Computed values

Compound	Symmetry	Case	Functional	Remark	Result	expt.
PdSn2	Fm-3m	-	DFT-r2SCAN	-	lattice parameter a 6.487 Å	-
V2Mo2Se7Te	#8	Cr_V (next to 4 Se and 2 Te), 1 in 4	rVV10	-	lattice parameter a 26.96 Å; unit-cell parameter b 3.380 Å; cell parameter along the c axis 5.860 Å; avg. dopant–NN distance (6 neighbors) 2.556 Å; relative change in mean atomic volume -0.776 %	-
AuCo2V2	#127	-	DFT-r2SCAN	-	lattice parameter a 6.817 Å; cell parameter along the c axis 2.710 Å	-
PdLaGeN	#129	O_N, 1 in 8	DFT-r2SCAN	-	lattice parameter a 3.990 Å; cell parameter along the c axis 8.834 Å; mean separation between the doped site and its nearest neighbour (NN) 1.984 Å; relative change in mean atomic volume 0.135 %	-
NaLaOsH6	F-43m	Ca substituting for Na, 1 in 8	DFT-r2SCAN	-	lattice parameter a 7.343 Å; avg. dopant–NN distance (12 neighbors) 2.556 Å; relative change in mean atomic volume 0.629 %	-
Co2Y7Te2	#44	S_Te (8-fold site), 1 in 6	DFT-r2SCAN	-	lattice parameter a 3.856 Å; unit-cell parameter b 15.56 Å; cell parameter along the c axis 9.481 Å; avg. dopant–NN distance (8 neighbors) 3.073 Å; relative change in mean atomic volume -1.802 %	-
MnSb2S4	#2	Se_S (site 4 of 4), 1 in 16	r2SCAN+rVV10	not the ground state	lattice parameter a 3.813 Å; unit-cell parameter b 6.617 Å; cell parameter along the c axis 13.84 Å; avg. dopant–NN distance (3 neighbors) 2.673 Å; relative change in mean atomic volume 0.506 %	-
Cu3SbS4	#31	Cr_Cu (site 1 of 2), 1 in 12	DFT-r2SCAN	-	lattice parameter a 7.546 Å; unit-cell parameter b 6.547 Å; cell parameter along the c axis 6.349 Å; avg. dopant–NN distance (4 neighbors) 2.126 Å; relative change in mean atomic volume 1.287 %	-
Rh5Ru7	#156	Fe_Rh (site 4 of 5), 20% Fe	DFT-r2SCAN	-	lattice parameter a 2.701 Å; cell parameter along the c axis 25.63 Å; avg. dopant–NN distance (12 neighbors) 2.664 Å; relative change in mean atomic volume -0.664 %	-
InIr4Sr2Sb3	#21	-	DFT-r2SCAN	-	lattice parameter a 6.299 Å; unit-cell parameter b 6.305 Å; cell parameter along the c axis 11.03 Å	-
C15 Al2Sc	#227	Y_Sc, 1 in 8	DFT-r2SCAN	-	lattice parameter a 7.595 Å; avg. dopant–NN distance (16 neighbors) 3.207 Å; relative change in mean atomic volume 1.576 %	-
1T-hafnium ditelluride	-	-	r2SCAN+D3(BJ)	-	lattice parameter a 3.961 Å; cell parameter along the c axis 6.765 Å	a = 3.949, c = 6.651 Å (octahedral, metal-rich sample)
PbCdRb2	#63	Bi_Pb, 1 in 8	DFT-r2SCAN	-	lattice parameter a 11.47 Å; unit-cell parameter b 8.977 Å; cell parameter along the c axis 6.667 Å; avg. dopant–NN distance (2 neighbors) 2.917 Å; relative change in mean atomic volume -0.441 %	-
Cu3PSe4	Pmn21	Bi substituting for P, 1 in 4	DFT-r2SCAN	-	lattice parameter a 7.779 Å; unit-cell parameter b 6.747 Å; cell parameter along the c axis 6.446 Å; avg. dopant–NN distance (4 neighbors) 2.686 Å; relative change in mean atomic volume 3.668 %	-
cesium silver indium chloride (Cs2AgInCl6)	#139	Se_Cl, 1 in 18	DFT-r2SCAN	-	lattice parameter a 7.472 Å; cell parameter along the c axis 10.51 Å; avg. dopant–NN distance (2 neighbors) 2.636 Å; relative change in mean atomic volume 0.846 %	-
Hf8Al2C3N3	P-3m1	P substituting for N (site 2 of 2), 1 in 9	DFT-r2SCAN	-	lattice parameter a 3.268 Å; cell parameter along the c axis 24.84 Å; avg. dopant–NN distance (6 neighbors) 2.415 Å; relative change in mean atomic volume 1.935 %	-
orthorhombic perovskite calcium titanate	-	-	DFT-r2SCAN	-	lattice parameter a 5.451 Å; unit-cell parameter b 7.624 Å; cell parameter along the c axis 5.362 Å	a = 5.44, b = 7.639, c = 5.38 Å (diffraction, on the paper's own axes)
Heusler Fe2MnSi	-	Cu_Fe, 1 in 16	DFT-PBEsol	-	lattice parameter a 5.532 Å; avg. dopant–NN distance (8 neighbors) 2.404 Å; relative change in mean atomic volume 0.664 %	-
lithium orthogermanate (Li4GeO4)	#63	-	DFT-PBEsol	-	lattice parameter a 7.782 Å; unit-cell parameter b 7.328 Å; cell parameter along the c axis 6.045 Å; calculated density 3.167 g/cc; mean nearest-neighbour distance 1.845 Å; average distance from Ge to its 4 nearest neighbors 1.775 Å	a = 7.772 Å (polycrystal, powder X-ray Rietveld refinement, on the paper's own axes)
RhYF6	#148	Pb_Rh, 1 in 4	DFT-r2SCAN	-	lattice parameter a 5.313 Å; cell parameter along the c axis 15.02 Å; avg. dopant–NN distance (6 neighbors) 2.220 Å; relative change in mean atomic volume 4.449 %	-
HfTe	#187	-	DFT-r2SCAN	-	lattice parameter a 3.751 Å; cell parameter along the c axis 3.849 Å; calculated density 10.84 g/cc; mean nearest-neighbour distance 2.897 Å; average distance from Hf to its 6 nearest neighbors 2.897 Å	-
SnIr2LaGe	#129	-	DFT-r2SCAN	-	lattice parameter a 4.429 Å; cell parameter along the c axis 10.43 Å	-
tetragonal SrTiO3	I4/mcm	H substituting for O (6-fold site), 1 in 24	DFT-r2SCAN	-	lattice parameter a 5.525 Å; cell parameter along the c axis 7.830 Å; avg. dopant–NN distance (2 neighbors) 2.049 Å; relative change in mean atomic volume 0.309 %	-
Zn2BeMgO4	#121	-	DFT-r2SCAN	-	lattice parameter a 4.389 Å; cell parameter along the c axis 8.616 Å; calculated density 4.564 g/cc; mean nearest-neighbour distance 1.786 Å; smallest interatomic separation 1.675 Å	-
AlIn6As4Sb3	#8	Mg_In (site 3 of 6), 1 in 18	DFT-r2SCAN	-	lattice parameter a 7.620 Å; unit-cell parameter b 4.398 Å; cell parameter along the c axis 25.47 Å; avg. dopant–NN distance (4 neighbors) 2.629 Å; relative change in mean atomic volume -0.621 %	-
Zn4Mg2Se3Te3	#8	-	DFT-HSE06	-	lattice parameter a 15.77 Å; unit-cell parameter b 4.251 Å; cell parameter along the c axis 10.14 Å	-
Al2GaAs3	#186	P_As (next to 4 Al), 1 in 24	DFT-r2SCAN	-	lattice parameter a 3.997 Å; cell parameter along the c axis 19.73 Å; avg. dopant–NN distance (4 neighbors) 2.401 Å; relative change in mean atomic volume -0.456 %	-
SnNbS3Se	#156	As_S (site 6 of 6), 1 in 18	r2SCAN+D3(BJ)	-	lattice parameter a 3.565 Å; cell parameter along the c axis 23.91 Å; avg. dopant–NN distance (3 neighbors) 2.574 Å; relative change in mean atomic volume 0.218 %	-
hexagonal zirconium monoxide	-	In_Zr (6-fold site), 1 in 18	DFT-r2SCAN	-	lattice parameter a 5.306 Å; cell parameter along the c axis 3.219 Å; avg. dopant–NN distance (6 neighbors) 2.461 Å; relative change in mean atomic volume 1.640 %	-
W3Sn	Pm-3n	-	DFT-r2SCAN	-	lattice parameter a 5.117 Å; calculated density 16.61 g/cc; mean nearest-neighbour distance 2.634 Å; average distance from W to its 14 nearest neighbors 2.974 Å	-
ordered In0.6Al0.4P	#5	Ga_In (site 1 of 2), 11.1% Ga	DFT-HSE06	-	lattice parameter a 12.72 Å; unit-cell parameter b 5.693 Å; cell parameter along the c axis 8.993 Å; avg. dopant–NN distance (4 neighbors) 2.395 Å; relative change in mean atomic volume -1.474 %	-
Al5Cu	#164	-	DFT-r2SCAN	-	lattice parameter a 2.809 Å; cell parameter along the c axis 13.22 Å	-